Calculated properties

| Formula | Space group | System | Method | Remark | Result | lab value |
|---|---|---|---|---|---|---|
| Hf2ZrCN | R3m | - | PET-MAD-S 1.6 (machine-learned potential) | - | formation energy -1.21 eV/atom | - |
| HfTiGe2 | Pmma | - | GGA-PBE | - | density of states within about 0.4 eV of the Fermi level 0.561 states/eV per atom | - |
| PdNi3Si4 | Pm | -1.2% uniaxial strain along [001] | r²SCAN | - | volume 12.6 Å³/atom | - |
| CuAlCr4S8 | F-43m | at 12 GPa | HSE06 | - | largest spin moment on one atom 3.048 μB | CuAlCr4S8 (F-43m) at ambient pressure: ordered moment 2.2 μB (for Cr, 2 K, powder neutron diffraction) |
| InGaSbBi | R3m | +3% biaxial strain in the (10-10) plane | PW91 | - | density of states within about 0.2 eV of the Fermi level 0.119 states/eV per atom | - |
| CaLiAs | P-62m | - | revPBE | doubtful: it includes the strain energy of another functional's geometry | formation energy -1.03 eV/atom | - |
| Si2GeO6 | C2 | -3% biaxial strain in the (001) plane, other dimensions held | HSE06 | - | calculated band gap 6.61 eV | - |
| W2Mo2S7Se | Pm | -1% uniaxial strain along [010] | GFN1-xTB (tight binding) | - | hole mass (harmonic mean over directions) 0.928 m_e; energy relative to the unstrained cell 0.961 meV/atom; uniaxial stress, positive in tension -1.753 GPa | - |